* Pb2HfNbO6 in No. 99: SevenNet-l3i5 (machine-learned potential) mean atomic volume 14.3 Å^3/atom
* Pr12Ni6Pb in Im-3: GGA-PBE mean atomic volume 27.6 Å^3/atom
* antifluorite Be2Si, biaxial ε_∥ = +1%, (001) plane: GGA-PBEsol mean atomic volume 12.2 Å^3/atom
* gallium arsenide: MACE-MPA-0 (machine-learned potential) mean atomic volume 23.6 Å^3/atom; vs measured: volume 22.59 Å³/atom (diffraction)
* L12 Ag3In: revPBE mean atomic volume 19.6 Å^3/atom; vs measured: volume 17.79 Å³/atom (diffraction)
* CsNa2CuSe2 in No. 99: DFT-LDA mean atomic volume 28.0 Å^3/atom
* InGaAsSb in No. 6, biaxial ε_∥ = -3%, (010) plane: PET-MAD-S 1.6 (machine-learned potential) mean atomic volume 27.5 Å^3/atom
* bismuthinite (bismuth sulfide): PBE+D3(BJ) mean atomic volume 24.2 Å^3/atom; vs measured: volume 24.91 Å³/atom (diffraction)
* Co2PdNiGe4 in Pm, +2% uniaxial strain along [010]: PET-OMat-S (machine-learned potential) mean atomic volume 14.2 Å^3/atom
* CoRh in No. 12: GGA-PBE mean atomic volume 12.7 Å^3/atom
* Zr3CN2 in No. 12, ordered C2/m structure with 44% unlike-atom pairs: SevenNet-l3i5 (machine-learned potential) mean atomic volume 12.6 Å^3/atom
* silicon carbide in No. 186: PET-OMat-S (machine-learned potential) mean atomic volume 10.5 Å^3/atom; vs measured: SiC (R3m): volume 10.35 Å³/atom (diffraction)
* Zr2InC MAX phase, biaxial ε_∥ = +2%, (0001) plane: r²SCAN mean atomic volume 19.0 Å^3/atom
* chromium gallium carbide MAX phase in No. 194, uniaxial strain ε = +1.5% along [1-100]: MACE-MPA-0 (machine-learned potential) mean atomic volume 11.3 Å^3/atom
* Ga4Al4P7As in P3m1, +0.5% uniaxial strain along [0001]: GGA-PBEsol mean atomic volume 20.6 Å^3/atom
* CuIn2PS2 in No. 119: PBE+D3(BJ) mean atomic volume 22.7 Å^3/atom
* CdSnSe2 in No. 187: DFT-LDA mean atomic volume 28.7 Å^3/atom
* YAl5N6 in No. 155: PET-OMAD-S+D3(BJ) (machine-learned potential) mean atomic volume 10.7 Å^3/atom
* CsBaSb4 in No. 6, biaxial ε_∥ = -0.5%, (100) plane: PET-OMat-S (machine-learned potential) mean atomic volume 41.2 Å^3/atom
* Cr2V3O9 in Cc: PBE+U mean atomic volume 12.7 Å^3/atom
* SiGe in I-4m2: DFT-LDA mean atomic volume 16.4 Å^3/atom
* AgAuBr2 in P3m1, at 0.5 GPa: PBE+D3(BJ) mean atomic volume 25.8 Å^3/atom
* Nb2CN in No. 6: r²SCAN mean atomic volume 11.1 Å^3/atom
* Ba3HfTi2O9 in No. 38: GGA-PBEsol mean atomic volume 13.3 Å^3/atom
* rock-salt SnSb in Fm-3m: r²SCAN mean atomic volume 28.9 Å^3/atom; vs measured: volume 28.79 Å³/atom (diffraction)
* fcc niobium: optB86b-vdW mean atomic volume 18.6 Å^3/atom; vs measured: Nb (Im-3m): volume 17.98 Å³/atom (diffraction)
* potassium disilicate in No. 88, biaxial ε_∥ = -1%, (110) plane: GGA-PBEsol mean atomic volume 16.3 Å^3/atom; vs measured: unstrained K2Si2O5 (Cc): volume 15.15 Å³/atom (150 K, diffraction)
* Sc2AlGaO6 in No. 8, at a pressure of 12 GPa: GGA-PBEsol mean atomic volume 10.2 Å^3/atom
* Fe5Co4Ni in No. 166, biaxial ε_∥ = +1.5%, (0001) plane: GGA-PBEsol mean atomic volume 11.2 Å^3/atom
* La5Ge3 in No. 193: MACE-MPA-0 (machine-learned potential) mean atomic volume 29.9 Å^3/atom
* LiSbS2 in No. 47, at a pressure of 8 GPa: GGA-PBEsol mean atomic volume 19.1 Å^3/atom
* SiO2 in P6222, +2% biaxial strain in the (11-20) plane: GGA-PBE mean atomic volume 14.5 Å^3/atom; vs measured: unstrained SiO2 (P6222): volume 13.23 Å³/atom (diffraction)